Simulation summary

AlSc2N3 (P-3m1), uniaxial strain ∥ [0001]: +1.6%, transverse dimensions constant by GW (G₀W₀@PBE) -> calculated E_gap 1.41 eV
Al2Ga2SbPAs2 (C2) by r2SCAN -> calculated E_gap 1.07 eV
tetragonal barium tetrafluorostannate by HSE06@PBE -> calculated E_gap 4.41 eV
rock-salt BaSe (Fm-3m) by GW (G₀W₀@PBE) -> calculated E_gap 3.19 eV [lab value: band gap = 3.6 eV]